Computed values

Calculations on ordered Mg0.5Zn0.5O (#160) (under 4 GPa) with rigid-ion Morse (force field) yield a V/N of 12 Å³ per atom. Calculations on BiSbSeTe2 (#12) (C2/m chemical order, 67% hetero-pairs) with PBE+D3(BJ) yield a V/N of 31 Å³ per atom. Experiment gives ZrSiO4 (I41/amd) at ambient pressure a volume of 10.99 Å³/atom (diffraction). With SevenNet-0 (machine-learned potential), we obtain for ZrSiO4 (#65) (under 6 GPa) a V/N of 10 Å³ per atom. With PET-OMat-S (machine-learned potential), we obtain for CsRbTl2Cl6 (F-43m) a V/N of 36 Å³ per atom.